Crystal  Symmetry  System  Method  Remark  Result  measured
orthorhombic MgGeN2  Pna21  Zn substituting for Mg, 1 in 8  PBEsol0  -  theoretical widest gap near the Fermi level 4.851 eV; theoretical gap between filled and empty levels 4.851 eV  MgGeN2 (Pna21): band gap = 4.28 eV (film, optical transmittance)
Mo4Se5Te3  P1, triclinic  I on the Te site (I_{Te}) (site 1 of 3), 1 in every 6 substituted  HSE06+D3(BJ)  doubtful: a missing or small moment may come from starting with too little spin, or none  theoretical widest gap near the Fermi level 0.735 eV; theoretical gap between filled and empty levels 0.000 eV  -
RbAgPtF6  P312  neutral Ag interstitial, 27-atom cell  DFT-HSE06  -  theoretical widest gap near the Fermi level 2.967 eV; theoretical gap between filled and empty levels 0.000 eV  -
AgP2BiS6  P-1, triclinic  Se on the S site (Se_{S}) (site 2 of 6), 1 in every 24 substituted  HISS  -  theoretical widest gap near the Fermi level 2.433 eV; theoretical gap between filled and empty levels 2.433 eV  undoped AgP2BiS6 (P-1): band gap = 1.7 eV (powder, 295 K, diffuse reflectance)
ZnCu2SiSe2Te2  Fmm2, orthorhombic  -  DFT-r2SCAN  -  theoretical widest gap near the Fermi level 0.354 eV; theoretical gap between filled and empty levels 0.354 eV  -
potassium calcium chloride (KCaCl3)  Cmcm, orthorhombic  Sr on the Ca site (Sr_{Ca}), 1 in every 6 substituted  DFT-HSE06  -  theoretical widest gap near the Fermi level 6.769 eV; theoretical gap between filled and empty levels 6.769 eV  -
AlIn5P5As  Pm, monoclinic  -  revM11  -  theoretical widest gap near the Fermi level 5.818 eV; theoretical gap between filled and empty levels 5.818 eV  -
Ca3SiO  Imma, orthorhombic  S on the O site (S_{O}), 1 in every 6 substituted  PBE0  -  theoretical widest gap near the Fermi level 1.373 eV; theoretical gap between filled and empty levels 1.373 eV  undoped Ca3SiO (Imma): band gap = 0.87 eV (powder, diffuse reflectance)
Ge2SSe3  Cm, monoclinic  Te on the Se site (Te_{Se}) (site 3 of 3), 5.56% Te substitution  HSE06+D3(BJ)  -  theoretical widest gap near the Fermi level 1.759 eV; theoretical gap between filled and empty levels 1.759 eV  -
SrAlSiN3  P21  C substituting for N (next to 1 Al and 2 Si), 1 in 24  N12-SX  -  theoretical widest gap near the Fermi level 2.753 eV; theoretical gap between filled and empty levels 1.757 eV; net spin moment of the cell 1 μB; largest spin moment on one atom 0.333 μB  -
ZnAg2SiS4  Pc, monoclinic  I on the S site (I_{S}) (site 4 of 4), 1 in every 16 substituted  DFT-HSE06  -  theoretical widest gap near the Fermi level 1.769 eV; theoretical gap between filled and empty levels 0.748 eV; net spin moment of the cell 1 μB; largest spin moment on one atom 0.261 μB  undoped ZnAg2SiS4 (Pc): optical gap = 3.28 eV
monoclinic Gd2O3  C2/m  Sc substituting for Gd (site 1 of 3), 16.7% Sc  DD-RSH-CAM  -  theoretical widest gap near the Fermi level 6.168 eV; theoretical gap between filled and empty levels 6.168 eV; net spin moment of the cell 35 μB; largest spin moment on one atom 6.983 μB  Gd2O3 (C2/m): optical gap = 5.1 eV (roughly, at an unstated temperature, by electron energy-loss spectroscopy, on a thinned polycrystal)